Computed values

compound & space group & system & functional & remark & result & measured \\
\hline
CuGaSi2O6 & C2/c, No. 15 & - & HSE06 hybrid DFT & - & theoretical smallest direct gap 3.889 eV & - \\
Sr2SnTiO6 & Fm-3m, No. 225 & - & rSCAN & - & volume 13 Å³ per atom & - \\
Cu (copper) & Fm-3m, No. 225 & - & DFT (PBE) & - & volume 12 Å³ per atom & volume 11.81 Å³/atom (diffraction) \\
HfTaNiSi2 & I-4m2, No. 119 & - & DFT (PBEsol) & - & volume 15 Å³ per atom & - \\
beta-cobalt & - & - & DFT (PBEsol) & doubtful & elastic constant C11 331.0 GPa & C11 225 GPa (298 K) \\
TiNb2TaSi4 & Pmm2 & +1% uniaxial strain along [100] & DFT (PBEsol) & - & volume 15 Å³ per atom & - \\
BePbSTe & R3m, No. 160 & - & DFT-LDA & doubtful & density of states within about 0.2 eV of the Fermi level 0.261 states/eV per atom & - \\
GaPb3 & P63/mmc & +3% biaxial strain in the (0001) plane, other dimensions held & DFT (PBE) & - & mean distance to the nearest neighbour 3.488 Å; shortest distance from Ga to its first shell of neighbours 3.520 Å; longest distance from Ga to its first shell of neighbours 3.524 Å & - \\
1T-NiTe2 & P-3m1 & +2% biaxial strain in the (0001) plane, other dimensions held & DFT-LDA & - & density of states within about 0.2 eV of the Fermi level 0.536 states/eV per atom; mean Fermi velocity 5.861 10⁵ m/s; energy relative to the unstrained cell 10.25 meV/atom; mean in-plane stress, positive in tension 3.540 GPa & - \\
Al3P2Sb & P3m1, No. 156 & - & DFT (PBE) & without LO-TO splitting & highest zone-center phonon frequency 424 cm⁻¹ & - \\
TaMoSe4 & P-3m1 & -1.5% biaxial strain in the (0001) plane & PBE+D3(BJ) & - & lattice constant a 3.303 Å; lattice constant c 25.46 Å; density 8.183 g/cm³; mean distance to the nearest neighbour 2.552 Å; shortest distance from Se to its first shell of neighbours 2.532 Å; longest distance from Se to its first shell of neighbours 2.572 Å & - \\
Mg2Cu3O5 & I-4m2, No. 119 & - & MACE-MPA-0 (machine-learned potential) & - & shear modulus (Hill average) 24.85 GPa; Young's modulus (Hill average) 69.60 GPa; elastic constant C11 185.6 GPa; elastic constant C12 84.43 GPa; elastic constant C13 112.3 GPa; elastic constant C33 110.9 GPa & - \\
ordered Ge0.8Sn0.2 & I-4m2, No. 119 & - & PET-MAD-S 1.6 (machine-learned potential) & - & elastic constant C44 39.42 GPa; Poisson's ratio (Hill average) 0.261; Vickers hardness (empirical estimate) 4.734 GPa; longitudinal speed of sound in a polycrystal 4.253 km/s; transverse speed of sound in a polycrystal 2.420 km/s; elastic Debye temperature 272.5 K & - \\
Cd5HgSe6 & P-3m1, No. 164 & pressure: 0.5 GPa & DFT (PBEsol) & - & lattice constant a 3.965 Å; lattice constant c 19.57 Å; density 7.705 g/cm³; mean distance to the nearest neighbour 2.807 Å; shortest distance from Se to its first shell of neighbours 2.801 Å; longest distance from Se to its first shell of neighbours 2.841 Å & - \\
ordered Si0.5Sn0.5 & C2/c, No. 15 & +1% equibiaxial strain in (001) & GFN1-xTB (tight binding) & - & volume 27 Å³ per atom & - \\
ordered Sc0.4In0.4Al0.2N & C2/m, No. 12 & - & MACE-MPA-0+D3(BJ) (machine-learned potential) & - & formation energy -1.0 eV per atom & - \\